Compound, Space group, Case, measured, Method, Remark, Result
tetragonal Cu2MnSnO4, I-42m, -, -, DFT (LDA), -, largest single-site spin moment (m_max) 3.936 Bohr magnetons
NbNiGe2Si2, C2, at 5 GPa, -, DFT-PBE, -, average DOS within approximately ±0.2 eV of the Fermi level 0.674 states/eV per atom
CsAgO, I4/mmm, -, -, DFT (r2SCAN), -, directionally averaged hole effective mass (harmonic mean) 2.708 mₑ
hexagonal CoCu3, P6_3/mmc, -, -, EAM (force field), -, C44 39.72 GPa; Voigt-Reuss-Hill Poisson ratio ν_VRH 0.323; aggregate compressional wave velocity V_P 4.813 km/s; S-wave velocity of the polycrystalline material 2.459 km/s; θ_D^el 360.7 K
cubic SrF2, -, "+2% biaxial strain in the (110) plane, other dimensions held", -, HSE06@PBE, -, calculated minimum direct band gap 8.933 eV
monoclinic CoAgCu2, C2/m, +1% biaxial strain in the (001) plane, -, DFT (LDA), -, magnetization M 0.38 Bohr magnetons per atom
trigonal In2SeS, P-3m1, -, -, revPBE+D3(BJ), -, C33 59.07 GPa; C44 14.11 GPa; Voigt-Reuss-Hill Poisson ratio ν_VRH 0.284
W2S3Se, -, "sheet, +1% uniaxial strain along a shortest lattice vector", -, DFT-PBEsol, -, energy difference ΔE with respect to the unstrained lattice 1.197 meV per atom; uniaxial stress as force per unit width (positive for tension) 1.367 N/m
Sr2NbTiO6, P4/mmm, +0.75% shear strain between [110] and [001], -, DFT-PBE, -, average distance from each atom to its closest neighbor 2.146 Å; shortest bond length from Sr to its first coordination sphere 2.738 Å; largest Sr–ligand distance in the first coordination shell 2.932 Å
monoclinic Ge2STe, Cm, -2% biaxial strain in the (001) plane, -, GLLB-SC, -, m_e* 0.28 mₑ
HfWSi4, P2/c, -, -, MACE-MPA-0 (machine-learned potential), -, formation energy per atom -0.34 eV atom⁻¹
orthorhombic Ga2AlNP2, Imm2, -, -, SevenNet-0 (machine-learned potential), -, cell volume per atom 17.4 Å³ per atom
Li2Pt7Pd7, Cm, +0.8% biaxial strain in the (010) plane, -, DFT-PBE, -, cell volume per atom 15.1 Å³ per atom
trigonal Cu2GaAlO4, P-3m1, -, -, DFT-PBEsol, without LO-TO splitting, ω_max(Γ) 779 1/cm
γ-CuI, -, -, "band gap 3.12 eV (γ, cubic, direct, at low temperature)", DFT (LDA), -, calculated minimum direct band gap 0.976 eV
monoclinic In3GaN4, Pm, +2% biaxial strain in the (001) plane, -, DFT-PBE, -, energy difference ΔE with respect to the unstrained lattice 8.320 meV per atom; half-trace of the in-plane stress tensor (compression negative) 4.403 GPa
MgAu4S6, R-3m, -, -, PET-MAD-S 1.6 (machine-learned potential), -, wavenumber of the lowest-lying optical phonon at the Brillouin zone centre (negative if imaginary) -60.92 1/cm
RuCo3, C2/m, -, -, DFT-PBE, -, mean bond length between the Ru site and its 12 nearest neighbours 2.551 Å
ZrTiSi2, Pmmm, at 16 GPa, -, WC, -, average DOS within approximately ±0.2 eV of the Fermi level 0.478 states/eV per atom; mean Fermi velocity ⟨v_F⟩ 5.279 10⁵ m/s
VSi, Amm2, "+1% uniaxial strain along [001], other dimensions held", -, DFT-PBE, -, average distance from each atom to its closest neighbor 2.536 Å; shortest bond length from Si to its first coordination sphere 2.536 Å; largest Si–ligand distance in the first coordination shell 2.989 Å
rutile HfO2, P4_2/mnm, -, -, DFT-PBE, -, E − E(Pca21) -2.12 meV per atom
cubic AuF, Fm-3m, -, -, DFT (LDA), -, cell volume per atom 14.5 Å³ per atom
hexagonal SnGe, P6_3mc, -, -, DFT (r2SCAN), -, "shear modulus (VRH average) 36.00 GPa; E_Hill 88.86 GPa; E − E(P-3m1) -101.2 meV per atom; Voigt-Reuss-Hill Poisson ratio ν_VRH 0.234; hardness (Vickers, empirical estimate) 5.435 GPa; aggregate compressional wave velocity V_P 4.333 km/s"
hexagonal InGaBiI, P6_3mc, -, -, DFT-PBE, doubtful, average DOS within approximately ±0.2 eV of the Fermi level 0.100 states/eV per atom
tetragonal InAl3Sb4, P-4m2, -, -, DFT (LDA), -, cell volume per atom 29.9 Å³ per atom
hexagonal LiCo6P4, P-6m2, -, -, DFT-PBE, -, lattice parameter a 6.529 Å; c 3.331 Å; ρ_calc 6.542 g/cm³; average distance from each atom to its closest neighbor 2.256 Å
orthorhombic SnGeSe2, Pmc2_1, -1% uniaxial strain along [100], -, DFT-PBE, -, directionally averaged hole effective mass (harmonic mean) 0.349 mₑ
monoclinic Sc5AlN6, C2/m, -, -, DFT-PBE, -, calculated minimum direct band gap 0.437 eV
Ba2SrTi3O9, Cm, -, -, PBE+U, doubtful, directionally averaged hole effective mass (harmonic mean) 1.146 mₑ
orthorhombic MoFeNi2, Pmmm, "+3% biaxial strain in the (001) plane, other dimensions held", -, DFT-PBEsol, -, calculated energy band gap 0.00 eV
trigonal SiGe, P3m1, -1.5% uniaxial strain along [1-100], -, GFN1-xTB (tight binding), -, cell volume per atom 23.0 Å³ per atom
hexagonal WMoS2Se2, P-6m2, at 2 GPa, "WMoS2Se2 (alloy, P63/mmc): optical gap 1.74 eV (nanostructure, UV-Vis absorbance)", PBE0, -, calculated energy band gap 1.64 eV